DFT results

| crystal | symmetry | system | functional | remark | calculated energy gap [eV] | lab value |
|---|---|---|---|---|---|---|
| gallium aluminum nitride (GaAlN2) | Pmmn | (100) in-plane biaxial strain of -3%, no out-of-plane cell relaxation | GW (G0W0 from HSE06) | - | 4.41 | - |
| lithium magnesium bromide (Li2MgBr4) | Cmmm | strained +2.25% in shear between [100] and [001] | LAK | - | 5.58 | - |
| intermetallic MgPtPd2 | P4/mmm | (001) in-plane biaxial strain of +2%, no out-of-plane cell relaxation | HSE12s | - | 0.00 | - |
| intermetallic MgAuZn | Pm | using the MgRhZn cell parameters | HSE06 | - | 0.00 | - |
| intermetallic RuPtCuAl | F-43m | - | r2SCAN | - | 0.00 | - |
| In2AlSb3 | P3m1 | - | PBEsol | doubtful: the gap is so narrow that the bands may be crossed or inverted | 0.11 | - |
| SiSn | P63mc | +1% biaxial strain in the (0001) plane | r2SCAN | - | 0.47 | - |
| Ag2SnS2Te | Imm2 | - | revPBE0 | - | 1.62 | - |
| intermetallic IrCu2 | P-3m1 | - | HSE06 | - | 0.00 | - |
| CaIn4Sb2 | C2/m | - | HSE06 | - | 0.00 | - |
| Y6BiO12 | R-3 | -4.5% biaxial strain in the (11-20) plane, other dimensions held | HSE06 | - | 0.00 | - |
| magnesium cadmium telluride (Mg3CdTe4) | P-43m | pressure: 2 GPa | M11 | - | 7.18 | Mg3CdTe4 (alloy, F-43m): band gap = 2.8 eV (film) |
| Mg4Se3Te | Cm | +1% strain along [010], no Poisson relaxation | mBJ | - | 3.25 | - |
| cesium aluminum telluride (CsAlTe2) | C2/c | - | HSE12s | - | 2.77 | - |
| orthorhombic antimony triselenide | Pnma | uniaxial strain ε = +1% along [001] | HSE06+D3 | - | 1.48 | unstrained Sb2Se3 (orthorhombic, Pnma): band gap = 1.2 eV |
| Al3NPAs | P3m1 | -0.5% biaxial strain in the (11-20) plane | r2SCAN | - | 0.00 | - |
| In3AlNSb3 | Amm2 | - | LDA | - | 0.00 | - |
| BaSbAs | Amm2 | pressure: 3 GPa | HSEsol | - | 0.00 | - |
| L10 ZnPt | P4/mmm | - | r2SCAN+SOC | - | 0.00 | - |
| intermetallic VRe2 | I4/mmm | - | HISS | - | 0.00 | - |
| bismuth tribromide (BiBr3) | C2/m | - | HISS | - | 3.74 | - |
| 2H-niobium disulphide | - | (0001) biaxial strain, ε = +1.2% | HSE06+D3(BJ) | - | 0.00 | unstrained NbS2 (2H, P63/mmc): band gap = 0 eV (a metal, no gap) |
| ZrSe2 | Pnma | - | HSE06 | - | 0.57 | ZrSe2 (1T, P-3m1): band gap = 1.1 eV |
| Ni3In | Pm-3m | -1% uniaxial strain along [110] | LDA | - | 0.00 | unstrained Ni3In (P63/mmc): band gap = 0 eV (a metal, no gap) |